Simulation summary

| compound | space group | case | theory | remark | result | experiment |
|---|---|---|---|---|---|---|
| rhombohedral Co3 Li2 O8 Ta1 | R-3m | - | DFT (PBE) | - | CBM effective mass 1.17 m₀ | - |
| orthorhombic Al1 As1 In1 Sb1 | Pmm2 | at p = 2 GPa | vdW-DF-cx | - | density of states N(E) averaged over approximately E<sub>F</sub> ± 0.2 eV 0.399 states/eV per atom | - |
| tetragonal TlSe | - | - | hybrid DFT (HSE06) | - | calculated smallest valence-to-conduction band gap at the same k-point 1.254 eV | smallest direct gap 1.05 eV (along c, polarised optical measurement) |
| tetragonal O5 W1 Zr1 | I4mm | - | DFT (PBE) | - | calculated band-gap energy 1.4 eV | - |
| γ-ZrH | - | at p = 6 GPa | DFT (PBE) | - | atomic volume 12 Å3/atom | ZrH (P42/mmc) at ambient pressure: volume 13.01 Å³/atom (diffraction) |
| trigonal Hg1 Pb1 Se2 | P3m1 | - | DFT (PBE) | - | atomic volume 35 Å3/atom | - |
| monoclinic Al2 As5 Ga4 P1 | Cm | +3% biaxial strain parallel to (100) | PW91 | doubtful: the gap is so narrow that the bands may be inverted | CBM effective mass 0.03 m₀ | - |
| SnSi3C2Ge2 | Amm2 | - | SCAN | - | density of states N(E) averaged over approximately E<sub>F</sub> ± 0.2 eV 0.205 states/eV per atom | - |
| Mo1 S2 Se2 W1 | - | 2D sheet, in-plane strain: +1.5%, biaxial | Stillinger-Weber (force field) | without LO-TO splitting | highest Γ-point phonon frequency 466 cm^-1 | - |
| monoclinic Cu1 Zr1 | Cm | -1% biaxial strain parallel to (100) | DFT (PBE) | - | density of states N(E) averaged over approximately E<sub>F</sub> ± 0.2 eV 1.037 states/eV per atom | - |
| rhombohedral Ga3 K2 Mg3 | R3m | - | PET-MAD-S 1.6 (machine-learned potential) | without LO-TO splitting | highest Γ-point phonon frequency 226 cm^-1 | - |
| LaCrGe3 | P63/mmc | - | DFT (r2SCAN) | - | magnetization M 0.3 μB per atom | saturation moment per atom 0.25 μB (hexagonal) |
| orthorhombic Al1 N1 Zr3 | Cmcm | - | optB88-vdW | - | density of states N(E) averaged over approximately E<sub>F</sub> ± 0.2 eV 0.624 states/eV per atom | - |
| trigonal Ga4 S1 Se2 Te1 | P3m1 | [11-20] axis strained uniaxially by +1% | PBE+D3(BJ) | - | direction-averaged hole mass m<sub>h</sub> (harmonic mean) 0.262 m₀; E(ε) − E(0) 0.567 meV per atom; stress along the uniaxial loading direction (positive for tension) 0.786 GPa | - |
| orthorhombic Ba1 O6 Sr1 Ti2 | Amm2 | in the BaSrZr<sub>2</sub>O<sub>6</sub> lattice | DFT (PBEsol) | - | mean distance to the closest neighbouring atom 2.041 Å; mean distance between the titanium site and the 6 closest atoms 2.092 Å | - |
| FeMn2Sn2 | Pnma | - | DFT (PBE) | - | cell length a 7.400 Å; lattice parameter b 5.387 Å; unit-cell parameter c 8.302 Å | - |
| corundum-type In2O3 | R-3c | - | DFT (LDA) | doubtful: it includes the strain energy of another functional's geometry | heat of formation -1.9 eV per atom | formation enthalpy -925.92 kJ/mol (α, 298 K) |
| ScLaSi2O7 | C2 | - | DFT (PBEsol) | - | calculated band-gap energy 4.7 eV | - |
| tetragonal As1 F5 | I4/m | +1.6% biaxial strain parallel to (001) | r2SCAN+D4 | - | calculated band-gap energy 5.1 eV | - |
| Sn3SiO8 | R-3 | - | HSE06@PBE | - | calculated band-gap energy 2.9 eV | - |
| bct Sn | I4/mmm | - | DFT (PBE) | doubtful | atomic volume 28 Å3/atom | volume 29.51 Å³/atom (diffraction) |
| orthorhombic Mg2 Pb1 S1 Se2 | Cmc2<sub>1</sub> | - | PET-OMAD-S (machine-learned potential) | - | incompressibility 32 GPa | - |
| GeO2 | Cc | -1.5% biaxial strain in the (001) plane | DFT (PBE) | doubtful | direction-averaged hole mass m<sub>h</sub> (harmonic mean) 4.787 m₀ | - |
| rhombohedral Al1 As1 B1 Sb1 | R3m | -0.75% biaxial strain parallel to (0001) | DFT (PBE) | - | density of states N(E) averaged over approximately E<sub>F</sub> ± 0.2 eV 0.214 states/eV per atom; average electron speed at the Fermi level 4.097 10⁵ m/s; E(ε) − E(0) 0.670 meV per atom; avg. in-plane stress (+ = tension) -0.628 GPa | - |